We ran MACE-MPA-0 (machine-learned potential) on phenacite-type Ge3N4 and found that its volume is 12.7 Å³/atom.

We ran PBEsol on Ge2ScSbTe5 (space group No. 8) and found that its volume is 29.0 Å³/atom.

We ran LDA on SnBi2S2Te2 (space group I-4m2) and found that its volume is 28.3 Å³/atom.

We ran PET-OMat-S+D3(BJ) (machine-learned potential) on normal spinel TiMg2O4 (space group No. 227) and found that its volume is 10.6 Å³/atom.

When 2H-MoTe2 (space group P63/mmc) (at 1 GPa) is calculated with rev-vdW-DF2, the volume is 24.7 Å³/atom. Measurements on MoTe2 (P63/mmc) at ambient pressure find a volume of 24.96 Å³/atom (diffraction).

We ran PBE+U on V2MnSrO8 (space group No. 11) and found that its volume is 14.4 Å³/atom.

When layered perovskite Ti3La2Na2O10 (at 8 GPa) is calculated with PBEsol, the volume is 11.6 Å³/atom. Experiment gives Ti3La2Na2O10 (I4/mmm) at ambient pressure a volume of 12.36 Å³/atom (diffraction).

We ran Stillinger-Weber (force field) on ordered CdS0.75Se0.25 (space group No. 8) and found that its volume is 25.5 Å³/atom.